First-principles data

- zinc-blende GaP (F-43m, no. 216): AFQMC volume 20.1 Å³ per atom [experiment: volume 20.24 Å³/atom (diffraction)]
- BeCdZn2S4 (R3m, no. 160): revM06 calculated smallest direct gap 4.400 eV
- Mo3S3Se2Te (Cm, no. 8), +0.75% biaxial strain in the (001) plane: rVV10 energy relative to the unstrained cell 1.448 meV/atom, mean in-plane stress, positive in tension 1.475 GPa
- NbP2 (C2/m, no. 12), +3.6% uniaxial strain along [010]: AM05 energy relative to the unstrained cell 14.02 meV/atom, uniaxial stress, positive in tension 7.844 GPa
- RbBa2TaO5 (Immm, no. 71): optB88-vdW volume 17.9 Å³ per atom
- HfAuIn (F-43m, no. 216): LDA mean electron effective mass 0.31 electron masses
- AuBiOTe (P4/nmm), on the lattice of AgBiOTe: MACE-MPA-0 (machine-learned potential) lowest optical phonon at the zone centre (negative if imaginary) -25.05 cm⁻¹
- PtSiS3 (C2/m, no. 12): EV93 mean electron effective mass 0.67 electron masses
- MgY2Se4 (R-3m, no. 166): r²SCAN+D3(BJ) formation energy -1.67 eV per atom
- hexagonal Sb2Te (P-3m1), +1% biaxial strain in the (0001) plane: LDA density of states within about 0.2 eV of the Fermi level 0.058 states/eV per atom
- Cs2Rb2Au2HCl (P2/m, no. 10): HSE06 formation energy -0.65 eV per atom
- Rb2KI3 (P-3m1, no. 164): r2SCAN formation energy -1.84 eV per atom
- RaInO6I (P312, no. 149): GAM volume 17.3 Å³ per atom
- MgTe (P42/mnm, no. 136), at 2 GPa: HSE06 calculated smallest direct gap 3.467 eV [experiment: MgTe (zincblende, F-43m) at ambient pressure: band gap 3.4 eV (direct, low temperature)]
- Ba4PoTe3 (Pm-3m, no. 221): optB86b-vdW volume 43.2 Å³ per atom
- Zn3CdAs4P4 (P1, no. 1): HSE06 volume 21.1 Å³ per atom